crystal & symmetry & system & functional & remark & result & expt. \\
\hline
trirutile ferrous tantalate & - & - & AM05 & - & highest spin magnetic moment among all atomic sites 3.598 μ_B & ordered moment = 4.08 μB (for Fe) \\
Ga₃Al₃As₂PSb₃ & No. 157 & - & PET-MAD-S 1.6+D3(BJ) (machine-learned potential) & - & average volume per atom 25.0 Å3/atom & - \\
zinc monoxide (ZnO) & - & (101̄0) face, thickness t = 8.5 Å & SevenNet-l3i5+D3(BJ) (machine-learned potential) & - & E_surf 1.14 J/m2 & - \\
palladium (Pd) & - & thin (311)-oriented layer, about 10 Å thick, with cobalt in place of the outermost palladium & DFT-LDA & - & density of states within about 0.2 eV of the Fermi energy 1.619 states/eV per atom; spin polarization near the Fermi level -57.18 %; highest spin magnetic moment among all atomic sites 2.071 μ_B & - \\
GeSiO₄ & No. 20 & (110) face, thickness t = 15.2 Å & GGA-PBE & - & average nearest-neighbour interatomic distance 1.664 Å; distance between the top and bottom atomic planes of the slab 14.08 Å; shortest nearest-neighbor distance 1.620 Å & - \\
ZnCdTiSnO₆ & No. 146 & - & GGA-PBEsol & - & average volume per atom 11.6 Å3/atom & - \\
In₂TeSe & No. 156 & - & HSE06@PBE & - & calculated smallest direct gap 0.717 eV & - \\
rhodium(IV) oxide (RhO₂) & No. 136 & F-for-O substitution (F_{O}), F doping level: 25% & LDA (VWN) & doubtful: the average over energy may be far from the value at the Fermi level itself, and can even change the other way & density of states within about 0.4 eV of the Fermi energy 0.584 states/eV per atom & - \\
indium monoarsenide (InAs) & - & - & PET-MAD-S 1.6 (machine-learned potential) & - & arithmetic mean of the Voigt and Reuss shear moduli 23.46 GPa; VRH Young's modulus 61.64 GPa; stiffness matrix element C11 74.39 GPa; stiffness matrix element C12 45.49 GPa; stiffness matrix element C44 32.47 GPa; Poisson's ratio (Voigt–Reuss–Hill average) 0.314 & shear modulus = 31.4 GPa (zincblende, isotropic polycrystal average), Young's modulus = 74 GPa, C11 = 83.3 GPa (single crystal, 300 K), C12 = 45.4 GPa (zincblende), C44 = 39.6 GPa, Poisson's ratio = 0.282 (isotropic average of measured elastic constants) \\
SnPtS4 & P2/m & sheet, 1 layer & DFT-LDA & doubtful: it includes the strain energy of another functional's geometry & E_form -0.49 eV/atom & - \\
Al6P2AsSb3 & Pmm2 & neutral Al-on-P antisite (site 2 of 2), 24-atom cell, from the pure elements & DFT-LDA & doubtful: it includes the strain energy of another functional's geometry & E_f 3.36 eV & - \\
Al₆P₄SbAs & No. 8 & (010) face, thickness t = 17.9 Å & GGA-PBE & doubtful: it includes the strain energy of another functional's geometry & E_surf 0.92 J/m2 & - \\